Simulation summary

According to DFT (r2SCAN), FeHfP [Pnma] has a lattice parameter a of 6.218 Å, a lattice constant b of 3.715 Å and a unit cell dimension c of 6.971 Å. Experimentally, it has a = 6.247, b = 3.718, c = 7.137 Å (on the paper's own axes). According to DFT (r2SCAN), the (11-20) surface of PtRh2Ir [R-3m] (thickness t = 12.2 Å) has a surface energy γ of 2.63 J/m². According to MACE-MPA-0 (machine-learned potential), a neutral Co vacancy (V_Co) in Co4Hf3Si4 [Immm] (33-atom host supercell, chemical potentials taken from the elemental phases) has an E_f of 1.81 eV. At the DFT (r2SCAN) level, the (11-20) surface of ZnCdBa2O2S2 [P3m1] (thickness t = 10.2 Å) shows an E_vac − E_CBM of 1.90 eV. At the DFT-PBEsol level, Pd3Se [I-4] shows a cell volume per atom of 15.4 A^3/atom. According to DFT-PBEsol, FeHf4 [I4/m] has an enthalpy of formation of -0.09 eV atom⁻¹. According to r2SCAN+SOC, a substitutional La impurity at the Sr site (La_Sr) in AgPdSr2 [P4/mmm] (1 of 16 replaced) has a density of states N(E) averaged over approximately E_F ± 0.4 eV of 0.504 states/eV per atom. According to optPBE-vdW, FeSi [Pm-3m] (remark: doubtful) has a density of states N(E) averaged over approximately E_F ± 0.4 eV of 0.497 states/eV per atom. At the hybrid DFT (HSE06) level, Sn3Si4C3 [Cm] (remark: doubtful: it includes the strain energy of another functional's geometry) shows an enthalpy of formation of 0.41 eV atom⁻¹. According to DFT-PBEsol, a substitutional S impurity at the Te site (S_Te) (next to 3 Cr and 1 Mn) in Mn3Cr3Te8 [R-3m] (1 of 16 replaced) has a density of states N(E) averaged over approximately E_F ± 0.4 eV of 0.717 states/eV per atom, a spin polarisation near the Fermi level of -28.01 %, a M_tot per cell of 44.28 μB and a maximum spin magnetic moment on a single atom of 4.052 μB. At the DFT (r2SCAN) level, neutral antisite Hg on the Ti sublattice (Hg_Ti) in CdHg2Ti [P4/mmm] (32 atoms/cell) shows an avg. 1NN radial relaxation around the defect (+ outward, − inward) of 0.056 Å and a max. displacement of host atoms of 0.071 Å. At the DFT (r2SCAN) level, a substitutional Ag impurity at the Ni site (Ag_Ni) (next to 3 Ge, 3 Ni, 1 Pt and 3 Si) in Ni5Pt3Ge3Si5 [Cm] (1 of 10 replaced) shows a density of states N(E) averaged over approximately E_F ± 0.4 eV of 0.312 states/eV per atom. According to BEEF-vdW, a substitutional Se impurity at the O site (Se_O) in tetragonal Rh2CuO4 (1 of 16 replaced) (remark: doubtful: it includes the strain energy of another functional's geometry) has a ΔE_sub of 1.87 eV. At the hybrid DFT (HSE06) level, a neutral vanadium vacancy (Vac_V) (6-fold site) in W4V9 [R-3m] (52 atoms/cell) shows a density of states N(E) averaged over approximately E_F ± 0.4 eV of 0.551 states/eV per atom. According to DFT (r2SCAN), Sr3SiCl2 [Immm] (remark: doubtful: the gap is so narrow that the bands may be inverted) has a conduction-band effective mass of 0.33 mₑ. According to HISS+SOC, the (100) surface of Cu2InGaSe2Te2 [C2] (8.8 Å film) has an IP of 5.40 eV.